DFT results

compound & space group & theory & result & lab value \\
\hline
La$_3$NbO$_7$ & Cmcm & HSE & calculated least direct gap 4.47 eV & - \\
GdRhO3 & Pnma & BEEF-vdW & calculated least direct gap 0.79 eV & - \\
HgUO$_4$ & R-3m & r²SCAN & calculated least direct gap 2.33 eV & - \\
lanthanum fluoride (LaF$_3$) & Pnma & HSE & calculated least direct gap 9.74 eV & LaF3 (P-3c1): band gap 9.7 eV \\
Zr$_4$SeS$_7$ & P3m1 & HSE & calculated least direct gap 1.82 eV; calculated band gap with spin-orbit coupling 1.66 eV & - \\
CdTe2 & Pa-3 & r2SCANh & calculated least direct gap 1.45 eV; density 6.51 g/cm³; energy above competing phases 65 meV/atom & - \\
YCuS2 & P3m1 & r²SCAN & calculated least direct gap 2.26 eV & - \\
GeAsS$_3$Cl & C2/m & HSE06+D3 & calculated least direct gap 3.09 eV; calculated band gap with spin-orbit coupling 2.90 eV; density 2.95 g/cm³; energy above competing phases 43 meV/atom & - \\
BaTh(BO3)2 & No. 148 & HSE & calculated least direct gap 6.13 eV & - \\
cubic calcium fluoride & - & HSE & calculated least direct gap 9.80 eV & smallest direct gap 12.1 eV (far-UV reflectance) \\
perovskite gadolinium scandate & - & HSE & calculated least direct gap 6.18 eV & - \\
manganese(II) oxide (MnO) & I-4m2 & r²SCAN & calculated least direct gap 0.62 eV & - \\